1. BaCuRuAs<sub>2</sub> (I-4m2), (100) surface, 8.3 Å thin film: vdW-DF-cx workfunction 3.68 eV
2. BiTeI (P6<sub>3</sub>mc), 2D sheet, 1 ML: PBE0@PBE (remark: doubtful) ionization potential 6.30 eV
3. YMn6Si4Ge2 (P6/mmm): r²SCAN net spin moment 0.96 Bohr magnetons per atom
4. B1 HfN, N<sub>i</sub>[0] defect, supercell of 32 atoms, under nitrogen-rich conditions: GGA-PBEsol (remark: doubtful) defect formation enthalpy ΔH<sub>f</sub> 2.99 eV
5. In<sub>2</sub>TeSe (R3m), 2D sheet, 2L: LDA (remark: doubtful) ionization potential 5.18 eV
6. Sb<sub>2</sub>O<sub>2</sub>BrI (P4mm), 2D sheet, 2L: GLLB-SC calculated lowest direct bandgap 2.891 eV
7. HfTiO4 (I41/a): PBE0 (remark: doubtful: it includes the strain energy of another functional's geometry) mixing energy relative to HfO<sub>2</sub> and TiO<sub>2</sub> in the P42/nmc structure -69.94 meV atom⁻¹
8. CsRbTeBr<sub>6</sub> (F-43m), V<sub>Rb</sub>[0] defect, 36 atoms per supercell: r²SCAN net spin magnetisation per cell 0.999 μ_B, maximum site-projected spin moment 0.030 μ_B
9. PbTiO<sub>3</sub> (R3m): GGA-PBE V/N 12.9 Å3/atom [measured: PbTiO3 (P4mm): volume = 12.63 Å³/atom (diffraction)]
10. CuMnAs (P4/nmm): GGA-PBEsol (remark: not the ground state) net spin moment 1.02 Bohr magnetons per atom
11. VSe2 (P-3m1), under +1.5% of biaxial strain in the (0001) plane: r²SCAN mean density of states in a window of roughly ±0.4 eV centred on E<sub>F</sub> 0.506 states/eV per atom, maximum site-projected spin moment 1.179 μ_B
12. Ag<sub>2</sub>CuSn (P2<sub>1</sub>/m), (100) surface, 14.6 Å thin film: GGA-PBE workfunction 4.17 eV
13. YScSi<sub>3</sub>N<sub>4</sub>O<sub>3</sub> (Cmm2): GGA-PBEsol calculated density 3.956 g cm⁻³, ⟨d<sub>NN</sub>⟩ 1.775 Å, unit-cell edge length a 10.53 Å, unit-cell parameter b 10.70 Å, c-axis length 4.801 Å, mean Y–neighbor distance (9 nearest neighbors) 2.532 Å
14. rh-In<sub>2</sub>O<sub>3</sub>: GGA-PBE E<sub>form</sub> -1.55 eV per atom [measured: formation enthalpy = -925.92 kJ/mol (α, 298 K)]
15. Pt<sub>4</sub>Al<sub>2</sub>P<sub>3</sub>I<sub>3</sub> (P3m1): GGA-PBEsol mean density of states in a window of roughly ±0.4 eV centred on E<sub>F</sub> 0.355 states/eV per atom
16. KLaO<sub>2</sub> (R-3m), Ba<sub>La</sub> defect, substitution level 1/7: r²SCAN net spin magnetisation per cell 1 μ_B, maximum site-projected spin moment 0.115 μ_B